## chalcopyrite ZnSiAs2(110), 7.9 Å film
rSCAN results
calculated band gap: 0.7 eV
expt.: bulk ZnSiAs2 (chalcopyrite, I-42d): band gap 1.74 eV (300 K)

## Cd2ZnS2Se(010) (Cm, no. 8), 8.0 Å film
LDA results
surface energy: 0.5 J/m²

## ZrTiO4 (I4_1/a, no. 88)
LDA results
remark: doubtful: it includes the strain energy of another functional's geometry
energy of mixing from ZrO2 and TiO2 in the P42/nmc structure: -48.94 meV/atom

## BeSiP2 (R3m)
PET-OMAD-S (machine-learned potential) results
elastic constant C44: 54.70 GPa

## CsI3(001) (Pnma, no. 62), 5.2 Å film
MACE-MPA-0 (machine-learned potential) results
surface energy: 0.1 J/m²

## PbCdTe2(11-20) (R-3m, no. 166), 9.0 Å film
AM05 results
remark: doubtful
work function: 4.9 eV

## KAlF4 (I-4m2), (100) surface, 18.3 Å film
PBE results
electron affinity: 2.8 eV

## In3Ga3P2Sb4 (P2, no. 3), In_P× (site 2 of 2), 24-atom cell, from the pure elements
PBE+D3(BJ) results
remark: doubtful: it includes the strain energy of another functional's geometry
formation energy: 1.0 eV

## KTlI2 (P4/mmm, no. 123)
PBE results
lattice constant a: 4.319 Å
lattice constant c: 8.608 Å
density: 5.143 g/cm³
mean distance to the nearest neighbour: 3.734 Å
shortest distance between two atoms: 3.731 Å

## BP, (110) film, about 8 Å thick
PBE+D3 results
calculated smallest direct gap: 1.082 eV

## 2H-WTe2 (P6_3/mmc, no. 194), S_Te, 1 in 16
HSE06@PBE results
calculated widest gap near the Fermi level: 1.139 eV
calculated gap between filled and empty levels: 1.139 eV
expt.: WTe2 (1T' monolayer, Pmn21): band gap 0.06 eV (monolayer, film, ARPES)

## Al4As3F3(010) (Cm, no. 8), 5.9 Å film
HSE06@PBE results
ionization potential: 6.0 eV